Calculated properties

Calculations on FeBaSO6 in P312, #149 with HSE06 yield an energy of formation of -1.6 eV/atom.
Calculations on InFe3 in P63/mmc, #194 (spins up-up-down) with rMS-RPBEl (remark: doubtful) yield an energy relative to the parallel start of 258.4 meV per Fe atom.
Calculations on SnSi3O6 in R3, #146 with DD-PBE0 yield a calculated smallest direct gap of 3.393 eV.
Calculations on Ni4BGe in P4/mmm with HSE06 yield an energy of formation of -0.1 eV/atom.
With HSE06+D3, we obtain for BiN2F5 in Immm, #71 (+1.5% biaxial strain in the (100) plane) a lattice constant a of 4.268 Å, a lattice constant b of 7.747 Å, a lattice constant c of 9.160 Å, a density of 3.640 g/cm³, a mean distance to the nearest neighbour of 1.765 Å and a shortest distance from Bi to its first shell of neighbours of 1.957 Å.
With vdW-DF2, we obtain for Ru6HfGe4 in P-6m2 a density of states within about 0.4 eV of the Fermi level of 1.107 states/eV per atom.
Calculations on V2Sr3O8 in C2, #5 with AM05 (remark: doubtful: it includes the strain energy of another functional's geometry) yield an energy of formation of -3.0 eV/atom.
With HSE06, we obtain for AlGa2N2P in P3m1, #156 (at 5 GPa) a calculated band gap of 0.0 eV.
Calculations on PtZrMg in P-62m, #189 with r²SCAN yield an energy of formation of -0.8 eV/atom.
With HISS, we obtain for CdAt2 in I-42d, #122 (remark: without LO-TO splitting) a top optical phonon of 132 cm-1.
With GGA-PBEsol, we obtain for Ga3Al2As2Sb3 in I-4m2 an elastic constant C33 of 88.24 GPa, an elastic constant C44 of 41.74 GPa, a Poisson's ratio (Hill average) of 0.260, a Vickers hardness (empirical estimate) of 5.039 GPa, a longitudinal speed of sound in a polycrystal of 4.578 km/s and a transverse speed of sound in a polycrystal of 2.609 km/s.
With r²SCAN, we obtain for Rh4CuAl3 in Pmmm (at 3 GPa) a lattice constant a of 2.957 Å, a lattice constant b of 4.175 Å, a lattice constant c of 8.351 Å, a density of 8.955 g/cm³, a mean distance to the nearest neighbour of 2.532 Å and a shortest distance from Rh to its first shell of neighbours of 2.520 Å.
With DD-PBE0, we obtain for C16H22Br6F2N2Sn in P-1, #2 a calculated band gap of 4.0 eV. Experimentally, it has an optical gap of 2.58 eV.
With LDA, we obtain for Al5AuMoW in Pmm2, #25 an energy of formation of -0.3 eV/atom.
With HSE06, we obtain for Pt7Ti in P-6m2, #187 a bulk modulus of 265 GPa.
With r²SCAN, we obtain for GaBi2S4I in C2/m, #12 an energy of formation of -0.5 eV/atom.
Calculations on AlAg8 in C2/m, #12 with TM yield a calculated band gap of 0.0 eV.
With GGA-PBEsol, we obtain for AlNb2C MAX phase in P63/mmc, #194 a volume of 14 Å³/atom.
Calculations on Hf4C3Se in Cmmm, #65 with rMS-RPBEl yield a density of states within about 0.2 eV of the Fermi level of 0.242 states/eV per atom.
Calculations on Ir4Ni3Ga in I4/mmm with MS-PBEl yield a calculated band gap of 0.0 eV.
With r²SCAN, we obtain for Ta2VSiC4 in R3m, #160 an energy of formation of -0.3 eV/atom.
With MACE-MPA-0 (machine-learned potential), we obtain for AlMo2TiC2 in P63/mmc, #194 (remark: without LO-TO splitting) a top optical phonon of 604 cm-1. Measurements on it find a highest zone-centre phonon of 704.2 cm⁻¹ (powder, Raman).
Calculations on Pt6NiFe5 in Immm, #71 with r²SCAN (remark: not the ground state) yield a density of states within about 0.4 eV of the Fermi level of 0.573 states/eV per atom, a spin polarisation near the Fermi level of -51.09 % and a largest spin moment on one atom of 3.405 μB.
Calculations on β-MnO2 in P42/mnm, #136 (+0.75% biaxial strain in the (001) plane) with HSE06 yield a calculated band gap of 1.7 eV. When unstrained MnO2 (β, P42/mnm) is measured, the band gap is 0.26 eV.
Calculations on SnGeSSe in Pmmn, #59 with GGA-PBEsol yield a volume of 22 Å³/atom.
Calculations on Al4Ru5Ti in P4/mmm, #123 (at 5 GPa) with WC yield a density of states within about 0.2 eV of the Fermi level of 0.743 states/eV per atom.
Calculations on PdK2S2 in Cmc21, #36 with LDA (remark: doubtful: it includes the strain energy of another functional's geometry) yield an energy of formation of -1.0 eV/atom.
Calculations on zinc-blende GaN in F-43m (-0.8% uniaxial strain along [110]) with GFN1-xTB (tight binding) yield an energy relative to the unstrained cell of 0.373 meV/atom and a uniaxial stress, positive in tension of -1.165 GPa.
Calculations on Zn3MgCdO5 in P1, #1 (+2.4% uniaxial strain along [010]) with HLE16 yield a calculated smallest direct gap of 2.795 eV.
Calculations on Ge3Sn4C3 in R3m (at 5 GPa) with r²SCAN yield a lattice constant a of 3.262 Å, a lattice constant c of 58.99 Å, a density of 6.680 g/cm³, a mean distance to the nearest neighbour of 2.169 Å, a shortest distance from Sn to its first shell of neighbours of 2.154 Å and a longest distance from Sn to its first shell of neighbours of 3.262 Å.
Calculations on Al2NiCuCo4 in Cmmm, #65 with LDA yield a net moment of 0.6 μB/atom.
With GGA-PBEsol, we obtain for Ag2BaSiS3Se in Cmm2, #35 an energy of formation of -0.9 eV/atom.